{"formula": "Sc3IrO6", "sg": "R-3, no. 148", "case": "+1% (0001) biaxial strain", "xc": "vdW-DF", "calculated direct band gap [eV]": 2.086}
{"formula": "AlGaSSe2", "sg": "Imm2, no. 44", "xc": "optB88-vdW", "remark": "doubtful: it includes the strain energy of another functional's geometry", "ΔE relative to the Pmm2 configuration [meV per atom]": 0.215}
{"formula": "Ta3Nb4Fe", "sg": "P4/mmm, no. 123", "case": "magnetic moments reversed on every other (100) plane", "xc": "r2SCAN", "electronic density of states near the Fermi level (within about 0.4 eV) [states/eV per atom]": 1.090, "largest local magnetic moment (spin contribution) [μ_B]": 1.827}
{"formula": "LaFeSe3", "sg": "Pnma, no. 62", "case": "magnetic moments reversed on every other (110) plane", "xc": "PBEsol", "V/N [Å3/atom]": 22.0}
{"formula": "Fe5Ge", "sg": "P4/mmm", "xc": "AM05", "remark": "doubtful: it includes the strain energy of another functional's geometry", "E_f [eV per atom]": -0.01}
{"formula": "Sc2Se3", "sg": "Fddd, no. 70", "case": "+1.5% uniaxial deformation along [001]", "xc": "MACE-MPA-0 (machine-learned potential)", "V/N [Å3/atom]": 24.8}
{"formula": "NiGaO3", "sg": "P63/mmc", "xc": "r2SCAN", "electronic density of states near the Fermi level (within about 0.2 eV) [states/eV per atom]": 0.251, "spin polarization near E_F [%]": 100, "largest local magnetic moment (spin contribution) [μ_B]": 1.022}
{"formula": "CrP2", "sg": "P-6m2, no. 187", "xc": "LDA", "frequency of the lowest Γ-point optical mode (negative values denote imaginary frequencies) [cm-1]": 305.0}
{"formula": "Zr4GaCdC2", "sg": "P-6m2", "xc": "PBEsol", "V/N [Å3/atom]": 17.2}
{"formula": "Ge4STe3", "sg": "R3m", "case": "+0.5% biaxial strain in the (0001) plane", "xc": "HSE06", "calculated energy gap [eV]": 0.41}
{"formula": "N", "sg": "R-3c, no. 167", "case": "at a pressure of 0.5 GPa", "xc": "optPBE-vdW", "remark": "doubtful: the pseudopotential, basis or grid may have caused an error", "calculated direct band gap [eV]": 6.913, "experimental value": "N2 (Pa-3): optical gap 8.5 eV (film, 6 K, VUV absorption)"}
{"formula": "PdTl6", "sg": "P4/mmm, no. 123", "case": "cell parameters taken from PdIn6", "xc": "HSE12s+SOC", "electronic density of states near the Fermi level (within about 0.2 eV) [states/eV per atom]": 0.365}